Cd3LiO4Tl (Cm)
functional: PBEsol
cell volume per atom: 15.0 Å3/atom

SrC2 (P42/mnm)
functional: LDA
cell volume per atom: 19.4 Å3/atom
lab value: SrC2 (I4/mmm): volume 19.09 Å³/atom (diffraction)

Pt4S5Se3 (Pm)
functional: BEEF-vdW
remark: doubtful: it relaxed to a cell whose proportions differ from the given one's by over 8%
cell volume per atom: 23.0 Å3/atom

L12 InPt3
functional: r2SCAN+SOC
cell volume per atom: 16.2 Å3/atom
lab value: volume 15.86 Å³/atom (diffraction)

In4SSeTe2 (R3m)
functional: vdW-DF-C09
cell volume per atom: 31.4 Å3/atom

Al2STe2 (Imm2)
functional: HSE06
cell volume per atom: 29.7 Å3/atom

AgGa3La2 (Cm)
functional: HSE06
cell volume per atom: 23.4 Å3/atom

Ge3PbSi (Imm2), uniaxial strain ε = +1.5% along [010]
functional: PBEsol
cell volume per atom: 25.5 Å3/atom

BaS3Ti (R-3c)
functional: vdW-DF-C09
cell volume per atom: 21.8 Å3/atom
lab value: BaS3Ti (P63/mmc): volume 22.92 Å³/atom (diffraction)

trilayer nickelate La4Ni3O8
functional: r2SCAN
cell volume per atom: 13.6 Å3/atom
lab value: volume 13.72 Å³/atom (diffraction)

AlCa2Tl3 (Cm)
functional: HSE12
cell volume per atom: 27.3 Å3/atom

Ga4AlN2As3 (R3m), -0.5% biaxial strain in the (0001) plane
functional: PET-OMat-S (machine-learned potential)
cell volume per atom: 18.4 Å3/atom

Nb6RhPt (Pm-3)
functional: SG4
cell volume per atom: 16.7 Å3/atom

CuHfTi (P4/nmm)
functional: PBEsol
cell volume per atom: 16.4 Å3/atom

Sn2Zn3Te5 (I-4m2)
functional: r2SCAN
cell volume per atom: 34.5 Å3/atom

Os7Re (P-6m2)
functional: PBEsol
cell volume per atom: 14.0 Å3/atom

AgCdCuSe4Si (I-4), uniaxial strain ε = +3.6% along [110]
functional: r2SCAN+D3(BJ)
cell volume per atom: 23.7 Å3/atom

HgMg2O5Zn2 (R3m)
functional: optPBE-vdW
cell volume per atom: 13.3 Å3/atom

O4SnZr (I-4m2)
functional: LDA
cell volume per atom: 13.8 Å3/atom

BP (P-6m2)
functional: r2SCAN
cell volume per atom: 10.4 Å3/atom
lab value: BP (F-43m): volume 11.77 Å³/atom (diffraction)

CGeSi2 (P3m1), +2.4% isotropic strain within the (0001) plane
functional: PBEsol
cell volume per atom: 15.5 Å3/atom

Cu3Mo (P4/mmm)
functional: r2SCAN
cell volume per atom: 12.5 Å3/atom

AlC4HfZr2 (Pmmm)
functional: r2SCAN
cell volume per atom: 12.3 Å3/atom

L12 FePd3 (Pm-3m), at 7.5 GPa
functional: r2SCAN
cell volume per atom: 13.9 Å3/atom